Computed values

GGA-PBEsol predicts that La2STeH2 [P-3m1] has a mean atomic volume of 19.5 Å^3/atom.
r2SCAN meta-GGA predicts that Fe3PdO [Pm-3m] has an electronic density of states near the Fermi level (within about 0.2 eV) of 0.791 states/eV per atom, a spin polarization P close to the Fermi level of -62.71 % and a largest local spin magnetic moment μ_spin of 2.867 μB.
SevenNet-0+D3(BJ) (machine-learned potential) predicts that ordered GaP0.25As0.25Sb0.5 [Pmm2] has a minimum optical phonon frequency ω_min at the Γ point (imaginary modes negative) of 50.14 cm⁻¹.
PBEsol+DMFT gives WC-type NbN [P-6m2] (-1% biaxial strain in the (10-10) plane) a highest long-lived on-site d-electron moment in the paramagnetic (PM) phase of 0.059 μB, a maximum short-time (τ = 0) d-shell moment of 1.565 μB and a m*/m_band of 1.068.
PET-MAD-S 1.6 (machine-learned potential) predicts that HfIrCu [Cmcm] has a bulk modulus of 184 GPa.
r2SCAN meta-GGA predicts that lithium hexafluorotantalate (LiTaF6) [C2/m] has a minimum optical phonon frequency ω_min at the Γ point (imaginary modes negative) of -27.50 cm⁻¹, a direction-averaged optical dielectric constant of 2.059 and a static refractive index n(0) averaged over directions of 1.435.
HSE06 hybrid DFT gives GaB2N2P [I-4m2] (fixed AlB2N2P cell) a calculated direct band gap of 1.972 eV.
r2SCAN meta-GGA predicts that CrB-type YSi [Cmcm] (+0.8% uniaxial strain along [100]) has an electronic density of states near the Fermi level (within about 0.2 eV) of 0.477 states/eV per atom, an average v_F of 4.771 10⁵ m/s, an energy difference ΔE with respect to the unstrained lattice of 0.611 meV atom⁻¹ and a uniaxial tensile stress (negative in compression) of 1.161 GPa.
r²SCAN+SOC gives ordered In0.4Ga0.6As0.4Sb0.6 [R3m] a ΔH_f of -0.26 eV/atom.
r2SCAN meta-GGA gives ordered Si0.5Sn0.5 [Cm] (at 3 gigapascals) (remark: without LO-TO splitting) a top zone-centre optical mode of 482 cm⁻¹.
GGA-PBEsol predicts that Sn3BiSbSe6 [P312] has a ΔH_f of -0.32 eV/atom.
PET-OMat-S (machine-learned potential) predicts that Mg2ZrCu [I4/mmm] has a mean atomic volume of 19.2 Å^3/atom.
mBJ gives Li2TlGaTe4 [I-4] (under uniaxial strain of +2% in the [001] direction, other dimensions fixed) a calculated bandgap of 1.44 eV.
r2SCAN meta-GGA predicts that BaHfAs2O8 [C2/m] (remark: doubtful: two programs disagree under PBEsol) has a mean nearest-neighbour distance of 1.800 angstrom.
AM05 gives K2NaInI4 [P2/m] an effective mass of electrons of 0.52 m_0.
GGA-PBEsol gives ordered Al1.5Ga0.5S2Te [Cm] (remark: without LO-TO splitting) a top zone-centre optical mode of 475 cm⁻¹.
HSE12 predicts that sodium tetrafluorobromate(III) (NaBrF4) [I-4] has a calculated bandgap of 5.82 eV.
GW (G0W0@PBEsol) predicts that InGaBP3 [P3m1] (-3% uniaxial deformation along [0001]) has a calculated direct band gap of 0.624 eV.
r2SCAN meta-GGA gives MgCd2HgS4 [Pm] (+2.4% uniaxial strain along [001]) (remark: without LO-TO splitting) a top zone-centre optical mode of 332 cm⁻¹.
optB88-vdW predicts that Pt3SeS5 [R3] (remark: without LO-TO splitting) has a top zone-centre optical mode of 334 cm⁻¹.
GGA-PBEsol predicts that HgSb2Te2Cl2 [C2/m] has a bulk modulus of 20 GPa.
r²SCAN+D3(BJ) gives TiMo3S2Se6 [P3m1] (-3% isotropic strain within the (0001) plane) a lattice strain Δd/d_0 of the (0001) planes of 1.278 %.
GGA-PBEsol predicts that ordered AlP0.4As0.6 [I-4m2] has a second-order elastic constant C13 of 58.97 GPa, a second-order elastic constant C33 of 114.9 GPa, a second-order elastic constant C44 of 54.23 GPa, a VRH Poisson's ratio of 0.272, an empirical-model Hv of 6.323 GPa and a v_L (polycrystal) of 6.461 km/s.
HISS predicts that Cu2ZnSnS4 [I-4] (+3.6% biaxial strain in the (001) plane) has a calculated direct band gap of 1.982 eV, an energy difference ΔE with respect to the unstrained lattice of 12.99 meV atom⁻¹ and an average in-plane normal stress (+ tensile, − compressive) of 2.806 GPa.
In the lab, unstrained CeFeGe3 (I4mm) shows a band gap of 0 eV (a metal, no gap). EV93 gives CeFeGe3 [I4mm] (-2% uniaxial strain along [001]) a calculated bandgap of 0.00 eV.
GGA-PBEsol predicts that AlPtNiZn [I-4m2] (remark: without LO-TO splitting) has a top zone-centre optical mode of 299 cm⁻¹.
DFT-LDA gives Sn2PbSiO8 [Cmmm] a ΔH_f of -2.00 eV/atom.
PET-MAD-S 1.6 (machine-learned potential) predicts that LiYSeTe [P3m1] has a mean atomic volume of 28.4 Å^3/atom.
r2SCAN meta-GGA gives CsRb2InCl4 [P2/m] an ω_max(Γ) of the simulation cell of 150.3 cm⁻¹.
r2SCAN meta-GGA gives RuPd3Al4 [Im-3m] a bulk modulus of 187 GPa.
GGA-PBEsol predicts that dicesium zinc tetrachloride (Cs2ZnCl4) [I4/mmm] has a Debye temperature from elastic constants of 158.0 K.
MACE-MPA-0 (machine-learned potential) predicts that YTiO [P4/nmm] has a mean atomic volume of 15.7 Å^3/atom.